We ran optB88-vdW on monoclinic Nb2AsP (space group Cm, #8) and found that its density of states within about 0.4 eV of the Fermi level is 0.316 states/eV per atom.
We ran r2SCAN meta-GGA on monoclinic Pt6Zn2Pb3Sb (space group Pm, #6) and found that its volume is 19.9 Å³/atom.
When a (110)-oriented orthorhombic CaMg2Ir surface (space group Cmcm, #63) (11.7 Å thick film) is calculated with r2SCAN+SOC, the work function is 3.54 eV.
We ran r2SCAN meta-GGA on a (110)-oriented cubic InNiSb surface (space group F-43m, #216) (6.6 Å thick film) and found that its mean distance to the nearest neighbour is 2.625 Å, its distance between the film's outermost nuclei is 4.621 Å and its shortest distance between two atoms is 2.543 Å.
We ran optB88-vdW on the (110) surface of CoTi2Se4 (space group C2/m) (10.0 Å film) (remark: doubtful: it includes the strain energy of another functional's geometry) and found that its surface energy is 0.78 J/m2.
We ran DFT (PBEsol) on a (0001)-oriented trigonal Pt7Pd2 surface (space group P-31m, #162) (20.3 Å thick film) and found that its work function is 5.80 eV.
When the point defect C(i)^{0} in monoclinic Pd3Ni5Ge4 (space group Pm, #6) (24-atom host supercell) is calculated with r2SCAN meta-GGA, the largest shift of a host atom is 0.331 Å.
We ran HISS on a (100)-oriented tetragonal Mg2CdZnSe4 surface (space group I-42m, #121) (5.9 Å thick film) and found that its computed band gap is 1.98 eV.
When cubic Zr4Au4AlGa3 (space group P-43m, #215) is calculated with DFT (PBEsol), the electron effective mass is 0.36 m_e.
When tetragonal Ga5PAs2Sb2 (space group I-4m2, #119) is calculated with DFT (PBEsol) (remark: doubtful: the gap is so narrow that the bands may be crossed or inverted), the computed band gap is 0.06 eV.
When a (11-20)-oriented trigonal InAl3As3Sb surface (space group P3m1, #156) (6.2 Å thick film) is calculated with N12-SX, the computed band gap is 1.31 eV.
When the (010) surface of YIr2B2 (space group Fddd) (6.9 Å film) is calculated with HSE12, the work function is 4.77 eV.
We ran DFT (PBEsol) on orthorhombic Ti2VSi2Ge (space group Cmmm, #65) and found that its density of states within about 0.2 eV of the Fermi level is 0.603 states/eV per atom, its shear modulus (Hill average) is 51.49 GPa, its Young's modulus (Hill average) is 138.4 GPa, its Poisson's ratio (Hill average) is 0.344, its longitudinal speed of sound in a polycrystal is 6.319 km/s and its transverse speed of sound in a polycrystal is 3.080 km/s.
When a (010)-oriented monoclinic V6Mo2Mn surface (space group C2/m, #12) (8.5 Å thick film) is calculated with r2SCAN+rVV10, the work function is 4.97 eV.
When the (110) surface of Ba2CaWO6 (space group Fm-3m) (5.9 Å film) is calculated with r2SCAN meta-GGA, the surface energy is 1.03 J/m2.
When monoclinic BaSi2 (space group C2/m, #12) is calculated with r2SCAN meta-GGA, the formation energy is -0.36 eV/atom. Experiment gives BaSi2 (Pnma) a formation enthalpy of -140 kJ/mol, or -0.484 eV/atom (powder, Knudsen effusion vapour pressures).
We ran DFT (PBEsol) on the point defect Ga(Zn) (site 2 of 3) in orthorhombic Sr2Zn4In3Ge (space group C222, #21) (1-in-12 replacement) and found that its substitution energy is -0.26 eV.
When a neutral Cu vacancy in Rb2KCu3As2 (space group R-3m) (32-atom cell) is calculated with HSE06 hybrid DFT, the computed widest gap near the Fermi level is 0.895 eV, the computed gap between filled and empty levels is 0.017 eV, the net spin moment of the cell is 1 μB and the largest spin moment on one atom is 0.164 μB.
When the (10-11) surface of Pt2PdSi4 (space group R-3m) (9.9 Å film) is calculated with HSE06 hybrid DFT, the computed band gap is 0.00 eV.
When a two-dimensional (2D) nanosheet of monoclinic Hf3Pt2Se10 (space group C2/m, #12) (2L) is calculated with r2SCAN+D3(BJ), the cleavage energy is 0.36 J/m2.
We ran SCAN+rVV10 on tetragonal WAgCu (space group I4mm, #107) and found that its density of states within about 0.2 eV of the Fermi level is 0.524 states/eV per atom and its mean Fermi velocity is 5.444 10⁵ m/s.
When a (100)-oriented monoclinic V5Mo7 surface (space group C2/m, #12) (19.4 Å thick film) is calculated with DFT (PBEsol), the work function is 4.67 eV.
When tetragonal Ru2Co11NiZn2 (space group I4/mmm, #139) is calculated with PBEsol+DMFT, the largest lasting moment of a d shell in the paramagnet is 0.808 μB, the largest instantaneous moment of a d shell is 1.571 μB and the mass enhancement of the quasiparticles is 1.937.
We ran DFT-LDA on CaCu2Ga3 (space group P6/mmm) and found that its density of states within about 0.4 eV of the Fermi level is 0.262 states/eV per atom.